Computed values

CrVO4-type FeO4V, temperature: 300 | HSE06 hybrid DFT | fraction of the scattering of heat-carrying phonons arising from four-phonon (4ph) processes in an HSE06 Boltzmann transport calculation at room temperature 5.1 % | κ-weighted median phonon MFP (HSE06, BTE, 300 K) 30.4 nm
monoclinic FeMg4O5 [#12] | r2SCAN+U | bulk modulus B0 159 GPa [experiment: Mg0.8Fe0.2O (alloy, cubic B1 (rocksalt), high-spin, Fm-3m): bulk modulus = 158 GPa (300 K, synchrotron powder XRD in diamond-anvil cell)]
RuC4O4 [Ibam] | r2SCAN+rVV10 | highest zone-centre vibrational wavenumber excluding the longitudinal-optical (LO) shift 2177 1/cm | position of the strongest Raman peak between 120 and 400 cm⁻¹ 162 1/cm | scattering efficiency S of the strongest band at Raman shifts from 120 to 400 cm⁻¹ 127.9 10⁻⁹ per cm and steradian | area of the most intense Raman band in the 120–400 cm⁻¹ range as a percentage of the full-spectrum area 10 % | combined scattering efficiency of all Raman peaks from 120 to 400 cm⁻¹ (longitudinal optical phonons omitted) 175.9 10⁻⁹ per cm and steradian
InGaAsP [R3m] | r2SCAN+rVV10 | volume per atom 24 Å³/atom
tetragonal AgIn2SbTe2 [#119] | r2SCAN meta-GGA | bulk modulus B0 42 GPa
stannite Cu2SiTe4Zn, temperature: 300, mass of: Zn, mass: 200.0 | Boltzmann equation in r2SCAN, with Zn's mass set to 200 | wave-like tunneling fraction of the lattice thermal conductivity at room temperature from the Boltzmann transport equation in r2SCAN with the mass of one element altered 1.43 % | four-phonon scattering fraction for heat-carrying modes at room temperature from the Boltzmann transport equation with r2SCAN and an altered atomic mass for one element 11.5 % | phonon mean free path at 50% cumulative lattice thermal conductivity at room temperature (BTE, r2SCAN, one element's mass changed) 146.0 nm | κph,a (300 K, r2SCAN BTE, modified mass for one atomic species) 5.74 W/(m K) | κl,b (300 K, BTE, r2SCAN, mass substitution on one element) 5.74 W/(m K) | c-axis lattice thermal conductivity at room temperature from the Boltzmann transport equation in r2SCAN with the atomic mass of one element altered 5.02 W/(m K)
cubic As12Fe4Na [#204] | r2SCAN meta-GGA | net magnetic moment μ 0.0 μB/atom
tetragonal InO8P2Y [#119] | an optimally tuned hybrid (PBE-based, with a spin-orbit correction) | calculated band gap indirectness (E_dir − Eg) from the optimally tuned hybrid 0.00 eV
monoclinic Cl2MgO8 [#14] | r2SCAN+rVV10 | electron effective mass for density of states calculations 0.69 m_e | hole density-of-states effective mass 7.32 m_e | minimum interband spacing to the next-higher band over near-edge electron states 1.13 eV | effective electron mass mn* in the direction of lowest mass 0.61 m_e | heaviest principal electron mass 0.85 m_e | splitting between the spin-up and spin-down conduction band minima 0.00 eV
tetragonal O3PbTi | G0W0 with spin-orbit coupling | calculated VBM–CBM gap 3.5 eV
orthorhombic AlIn3N4 [#31] | r2SCAN meta-GGA | net magnetic moment μ 0.0 μB/atom
(121)-oriented orthorhombic Er4Ge4Na surface [#62] | r2SCAN meta-GGA | work function 2.4 eV